Formula & Space group & System & experiment & Theory & Remark & IP [eV] \\
\hline
Al$_4$GeO$_8$(001) surface & C2/m & 22.7 Å film & - & DFT-PBE & - & 6.62 \\
MgZrN$_2$(11-20) surface & R-3m & 8.0 Å film & - & DFT-PBE & - & 3.78 \\
Sb2SSeTe & R3m & sheet, 3 layers & - & DFT (LDA) & doubtful & 5.02 \\
SrCaH$_4$ & - & slab model of the (010) surface, about 14 Å thick (on the ordered crystal's own axes) & - & DFT-PBE & - & 3.85 \\
NaInTe$_2$(101) surface & I4/mcm & 10.8 Å film & - & PBE0@PBE & - & 5.74 \\
(010) AlInGa4P4As2 surface & Cm & t_film = 11.9 Å & - & DFT-PBE & - & 5.13 \\
PbSnTe$_2$(110) surface & P4/mmm & 6.4 Å film & - & hybrid DFT (HSE06) & - & 4.45 \\
TlCsI2 & P-3m1 & (10-10) surface plane, t_film = 13.5 Å & - & DFT-PBEsol & - & 5.57 \\
BiSbTe$_3$ & C2/m & 2D slab, 1 layer & - & hybrid DFT (HSE06) & - & 5.36 \\
MgHg$_2$Te$_3$(100) surface & I-4m2 & 9.2 Å film & - & HSE06@PBE & - & 5.60 \\
InGaSb2 & P3m1 & (11-20) surface, 9.1 Å film & - & DFT (LDA) & - & 4.98 \\
rock-salt rubidium bromide(110) surface & - & 9.7 Å film & - & DFT (r2SCAN) & - & 5.78 \\
Cd2SnO4 & Pbam & (010) surface, 14.9 Å film & - & DFT-PBEsol & - & 5.92 \\
LiGaS2 & Pna21 & (100) surface, 9.8 Å film & - & DFT-PBEsol & - & 6.07 \\
α-copper indium selenide(110) surface & - & 8.3 Å film & CuInSe2 (I-42d): ionisation energy = 5.65 eV (single crystal, (011) face, photoelectron spectroscopy) & PBE+D3 & - & 4.98 \\
GeSiO4 & P-421m & (100) surface, 6.5 Å film & - & DFT (r2SCAN) & - & 8.93 \\
InGa2SbAs2 & P3m1 & (11-20) surface, 4.2 Å film & - & DFT (LDA) & - & 5.22 \\
YBiI$_6$ & R3 & 2D slab, 2 layers & - & HSE06@PBE & - & 7.05 \\
tin(IV) oxide (SnO$_2$) & P-3m1 & 2D slab, 2 layers & SnO2 (P42/mnm): ionisation energy = 7.9 eV & r2SCAN+D3(BJ) & - & 8.71 \\
Janus SnSSe & P3m1 & sheet, 1 layer & - & HSE06@PBE & doubtful & 6.77 \\
GaAl$_2$P$_3$(100) surface & I-4m2 & 7.7 Å film & - & DFT (r2SCAN) & - & 5.92 \\
W$_2$MoS$_3$Se$_3$ & Cm & 2D slab, 1 layer & - & HSE06@PBE & doubtful & 5.47 \\
zinc-blende aluminium nitride(110) surface & - & 14.0 Å film & AlN (P63mc): ionisation energy = 9.5 eV (air-exposed epitaxial film, unchanged after sputter and anneal, synchrotron ARUPS) & DFT-PBE & - & 5.61 \\
In$_5$P$_3$As$_2$(100) surface & I-4m2 & 8.4 Å film & - & DFT-PBEsol & - & 5.07 \\